DFT results

The Al_Ga^{×} defect (site 2 of 2) in ordered Al0.5Ga0.5N (P3m1, No. 156) (32-atom cell, chemical potentials of the pure elements) was studied in DFT-LDA (remark: doubtful: it includes the strain energy of another functional's geometry), where its defect formation energy equals -1.91 eV.

Within PBE+D3(BJ), the V_Ta^{×} defect (site 1 of 2) in ordered Ta0.75Nb0.25S2 (Cm, No. 8) (supercell of 24 atoms) is found to have a density of states within about 0.4 eV of the Fermi energy of 0.597 states/eV per atom.

Within MACE-MPA-0 (machine-learned potential), Ru2Si (Pnma, No. 62) is found to have an average volume per atom of 13.1 Å³ per atom.

Within HSE06@PBE, Rb2S3 (100) (Cmc21, No. 36) (slab thickness = 3.7 Å) is found to have an electron affinity χ of 2.59 eV.

The Cu_i^{×} defect in NaInSe2 (R-3m, No. 166) (supercell of 28 atoms) was studied in GGA-PBEsol, where its calculated maximum gap around the Fermi energy equals 0.754 eV and its calculated energy of the lowest unoccupied state relative to the highest occupied state equals 0.000 eV.

Ni2Cu3 (R-3m, No. 166) was studied in GGA-PBEsol, where its unit-cell edge length a equals 2.480 Å, its lattice constant c equals 30.56 Å, its mass density equals 9.426 g/cm^3, its average nearest-neighbor distance equals 2.480 Å and its shortest interatomic distance equals 2.480 Å.

Within rev-vdW-DF2, a two-dimensional crystal of Ge2MnTe4 (R3m, No. 160) (1 monolayer) is found to have a ΔEf of -0.06 eV/atom.

Within GGA-PBE, MoO3-II (P21/m) is found to have a calculated maximum gap around the Fermi energy of 1.577 eV and a calculated energy of the lowest unoccupied state relative to the highest occupied state of 1.577 eV. In the lab, MoO3 (orthorhombic alpha-MoO3, Pnma) shows a band gap of 3.2 eV.

W3Ge2Si4 (010) (C2/m, No. 12) (slab thickness = 9.1 Å) was studied in SCAN, where its density of states within about 0.2 eV of the Fermi energy equals 0.505 states/eV per atom.

The V_Se^{×} defect (site 2 of 4) in MoSSe (P3m1, No. 156) (36-atom cell, chemical potentials of the pure elements) was studied in PW91 (remark: doubtful: it includes the strain energy of another functional's geometry), where its defect formation energy equals 2.16 eV.

Within MACE-MPA-0 (machine-learned potential), RhAl3 (Pm-3m) is found to have an average volume per atom of 14.4 Å³ per atom.

Within PBEsol+D3(BJ), ordered InP0.6As0.4 (11-20) (R3m, No. 160) (slab thickness = 6.3 Å) (remark: doubtful: it includes the strain energy of another functional's geometry) is found to have an E_surf of 0.91 J m-2.

Within GGA-PBEsol, ordered Hf0.5Ti0.5Si (Pmn21, No. 31) is found to have a unit-cell edge length a of 3.694 Å, a b of 6.650 Å, a lattice constant c of 5.107 Å, a mass density of 7.480 g/cm^3, an average nearest-neighbor distance of 2.517 Å and a shortest interatomic distance of 2.424 Å.

RhPtNiAl3 (Amm2, No. 38) was studied in GGA-PBEsol, where its unit-cell edge length a equals 2.932 Å, its b equals 4.234 Å, its lattice constant c equals 12.69 Å, its mass density equals 9.230 g/cm^3, its average nearest-neighbor distance equals 2.529 Å and its shortest interatomic distance equals 2.488 Å.

A (110) film of NiFe (about 10 Å thick, with Ru for the outermost Fe) was studied in GGA-PBEsol, where its magnetization M equals 1.31 μ_B/atom.

CaF2-type FeSi2 (111) (slab thickness = 9.3 Å) was studied in RPBE, where its vacuum work function equals 4.75 eV. Measurements on FeSi2 (Cmce) find a work function of 4.7 eV (film, ultraviolet photoelectron spectroscopy).